Simulation summary

When Sn₂SiC (R3m, #160) is calculated with DFT-LDA, the atomic volume is 19.0 Å3/atom.

When SnC₇ (P4̄3m, #215) is calculated with PBE+D3(BJ), the direction-averaged hole mass mh (harmonic mean) is 0.370 mₑ.

We ran DFT (PBEsol) on Co (Fm3̄m, #225) (without spin polarization) (remark: doubtful) and found that its ΔE vs. the FM-initialized calculation is 126.8 meV per Co atom.

We ran DFT (PBEsol) on Nb₃ZrO₈ (I4̄2m, #121) and found that its atomic volume is 10.6 Å3/atom.

When CsBiF₆ (R3̄, #148) is calculated with DFT (PBE), the a is 8.248 Å, the unit-cell parameter c is 8.469 Å, the D_calc is 4.552 g/cc, the nearest-neighbor distance averaged over all atoms is 2.184 Å, the shortest F nearest-neighbour distance is 2.041 Å and the maximum distance from F to its first-shell neighbors is 2.041 Å. Measurements on it find a = 7.93, c = 8.27 Å (powder).

We ran PBE+SOC on TiAl3-type TaGa₃ (same cell size and shape as TaAl₃) and found that its DOS near EF (about ±0.2 eV) is 0.199 states/eV per atom and its average Fermi velocity is 3.357 10⁵ m/s.

When FeCo₂PdB₄ (Pm, #6) is calculated with DFT (PBEsol), the D_calc is 8.188 g/cc, the nearest-neighbor distance averaged over all atoms is 1.958 Å, the a is 3.992 Å, the b is 3.088 Å, the unit-cell parameter c is 5.326 Å and the β angle of the conventional unit cell is 92.64 degrees.

When ordered Zr₀.₅Ti₀.₅ (Pm3̄m, #221) (same cell size and shape as ZrRh) is calculated with DFT (PBE), the DOS near EF (about ±0.2 eV) is 1.754 states/eV per atom and the average Fermi velocity is 3.606 10⁵ m/s.

We ran MACE-MPA-0 (machine-learned potential) on ordered Cd₀.₂Zn₀.₈S₀.₈Se₀.₂ (R3m, #160) (-1.2% uniaxial deformation along [112̄0]) and found that its atomic volume is 22.0 Å3/atom.

We ran DFT (PBEsol) on NiHfO₃ (R3̄, #148) (remark: doubtful: it includes the strain energy of another functional's geometry) and found that its formation energy is -2.23 eV per atom.

When Zr2TaC3 (I4/mmm) is calculated with DFT (PBE), the a is 3.273 Å, the unit-cell parameter c is 13.86 Å, the D_calc is 8.934 g/cc and the nearest-neighbor distance averaged over all atoms is 2.269 Å.

When InGaZnO4 (R3m) is calculated with PET-OMat-S (machine-learned potential) (remark: without LO-TO splitting), the ω_max(Γ) is 601 cm-1.

When ZrW₃Si₄ (Pmm2, #25) (+3% [001]/[010] shear strain) is calculated with DFT (PBEsol), the DOS near EF (about ±0.2 eV) is 0.426 states/eV per atom, the E_strain is 5.976 meV atom⁻¹ and the shearing stress is 4.203 GPa.

We ran DFT (PBE) on ordered Sn₀.₂₅Si₀.₂₅Ge₀.₅ (I4̄2d, #122) (-1% uniaxial deformation along [001]) (remark: without LO-TO splitting) and found that its ω_max(Γ) is 375 cm-1.

We ran PET-MAD-S 1.6+D3(BJ) (machine-learned potential) on NaLiSe (P4/nmm, #129) and found that its bulk modulus K is 31 GPa.

We ran r2SCAN meta-GGA on a 2D sheet of ordered AlSe₀.₅S₀.₅ and found that its formation energy is -0.92 eV per atom.